Calculated properties

Li2C2 (lithium carbide) in Immm, orthorhombic; r2SCAN+rVV10; average volume per atom 11.5 Å³ per atom [measured: volume 11.99 Å³/atom (diffraction)]
RuZrRhScTe2 in R3m, rhombohedral, (11-20) slab; RPBE (remark: on (11−20), C next to Ru, H to Ru and Sc); RPBE energy of CH4 fragments coadsorbed on neighboring sites 0.08 eV
Ag19Te2 in P-4m2, tetragonal; r2SCAN+rVV10; total magnetic moment per atom 0.00 μB/atom
Mg2SnO4 in Pbam; r2SCAN meta-GGA; mass density 4.96 g/cm³; E_hull (compound itself excluded from the hull) 44 meV/atom; energy of cohesion 5.03 eV/atom [measured: Mg2SnO4 (Fd-3m): density 4.74 g/cm³]
Ge2(CN2)N2 in Pbca; r2SCAN meta-GGA; total magnetic moment per atom 0.00 μB/atom
Bi8Ge3O18 in P1, triclinic; r2SCAN meta-GGA; mass density 7.80 g/cm³; E_hull (compound itself excluded from the hull) 94 meV/atom; energy of cohesion 4.20 eV/atom
Mo3Ir in Pm-3n, (321) surface; DFT (PBEsol); work function Φ 4.39 eV
hcp Co in P63/mmc, (0001) surface; r2SCAN meta-GGA; γ_surf 2.18 J/m² [measured: Co (β (HCP), P63/mmc): mean surface energy 2.1 J/m²]
TaAg2RbTe4 in I-42m, tetragonal; r2SCAN+rVV10; total magnetic moment per atom 0.00 μB/atom
Ti6CaC3O6 in P-31m, trigonal; r2SCAN meta-GGA; heat of formation -2.42 eV/atom
CuP15 in P2_1/c, monoclinic, (010) slab; r2SCAN meta-GGA; γ_surf 0.13 J/m²
ordered InSb0.75As0.25 in P-43m, cubic; r2SCAN+rVV10; mass density 5.66 g/cm³; E_hull (compound itself excluded from the hull) 15 meV/atom; energy of cohesion 2.98 eV/atom; DOS at EF 0.00 per eV per atom